{"compound": "In2CoNiSb2", "system": "(11-20) film, about 9 Å thick ({110} on the underlying cubic axes), with Cu for the outermost Co", "method": "HSE06", "calculated band gap [eV]": 0.00}
{"compound": "Cd3PbSe2Te2", "space_group": "Pm", "system": "neutral Te antisite on the Pb site (Te_Pb), 32-atom supercell, elemental reference states", "method": "HSE06", "formation energy [eV]": 1.86}
{"compound": "Li2S3Te", "space_group": "P21/c", "system": "(001) surface plane, thickness t = 3.8 Å", "method": "LDA", "calculated smallest direct gap [eV]": 1.756, "experiment": "bulk Li2S3Te (P21/c): optical gap 1.95 eV (at an unstated temperature, from the optical absorption spectrum)"}
{"compound": "BaCaAu2", "space_group": "P4/mmm", "method": "MACE-MPA-0 (machine-learned potential)", "formation energy [eV/atom]": -0.73}
{"compound": "Pd2Au2Zn", "space_group": "Fmmm", "method": "SG4", "volume [Å³/atom]": 15.1}
{"compound": "GeNb3", "space_group": "Cmcm", "method": "HSE12s", "calculated band gap [eV]": 0.00, "experiment": "GeNb3 (Pm-3n): band gap 0 eV (a metal, no gap)"}
{"compound": "GeMo6Nb6Pb2Si", "space_group": "R3", "method": "PBEsol", "volume [Å³/atom]": 16.6}
{"compound": "CoCu3Ni", "system": "film, in (11-20) orientation,, ≈7 Å thick, Co → Ir substitution at the outermost Co sites", "method": "HSE06", "calculated band gap [eV]": 0.00}